First-principles data

HSE predicts that tetragonal YbSbO4 (I41md) has a formation energy of -2.22 eV/atom. r²SCAN gives LaZnGa (P63/mmc) a formation energy of -0.61 eV/atom. r²SCAN gives hexagonal Zr10Pb3Bi5 (P-62m) a formation energy of -0.41 eV/atom. r²SCAN+D4 gives tetragonal AgYOS (P4/nmm) a formation energy of -2.21 eV/atom. GGA-PBE gives hexagonal KSnP (P63mc) a formation energy of -0.38 eV/atom. r²SCAN predicts that cubic LuRh2Sb (Fm-3m) has a formation energy of -0.78 eV/atom. r²SCAN gives rhombohedral Ra2BaWO6 (R-3) a formation energy of -2.85 eV/atom. r²SCAN gives tetragonal CeNi2Sn2 (P4/nmm) a formation energy of -0.54 eV/atom. GGA-PBE predicts that orthorhombic thallium tungstate (Fdd2) has a formation energy of -1.66 eV/atom. Experiment gives Tl2WO4 (phase not stated) a formation enthalpy of -1159 kJ/mol (298 K). HSEsol predicts that tetragonal Na2CdSnS4 (I-4) has a formation energy of -0.89 eV/atom. r²SCAN gives trigonal GdMg2Au3 (P-3m1) a formation energy of -0.69 eV/atom. HSEsol gives rhombohedral LaLuN2 (R-3m) a formation energy of -1.65 eV/atom. r²SCAN predicts that monoclinic germanium nitride (C2/m) has a formation energy of 0.03 eV/atom. Experiment gives Ge3N4 (phase not stated) a formation enthalpy of -15.7 kcal/mol, or -0.0973 eV/atom (298 K). GGA-PBE gives cubic LiIrSn2 (Fm-3m) a formation energy of -0.27 eV/atom. r²SCAN gives LiNbCo2H6 (Fm-3m) a formation energy of -0.07 eV/atom. r²SCAN predicts that orthorhombic Li2CoS2 (I212121) has a formation energy of -1.04 eV/atom. GGA-PBE predicts that TaOsGe (F-43m) has a formation energy of -0.09 eV/atom. r²SCAN+rVV10 gives KPaOF4 (C2/m) a formation energy of -3.79 eV/atom. r²SCAN+rVV10 gives tetragonal Zn2SiTe4 (I-42m) a formation energy of -0.33 eV/atom. r²SCAN+rVV10 predicts that hexagonal ThSnBr6 (P-6) has a formation energy of -1.53 eV/atom. r²SCAN predicts that B2 HfCo (Pm-3m) (no spin) has a formation energy of -0.23 eV/atom. In the lab, HfCo (Pm-3m) shows a formation enthalpy of -85.7 kJ/mol, or -0.444 eV per atom (by direct synthesis calorimetry). r²SCAN+U predicts that trigonal Ba3Co2FeO8 (P3m1) has a formation energy of -2.05 eV/atom. r²SCAN gives rhombohedral BiSbAs2 (R3m) a formation energy of -0.01 eV/atom. GGA-PBE predicts that monoclinic Ba5Cd2Sb4O2 (C2/m) has a formation energy of -1.34 eV/atom.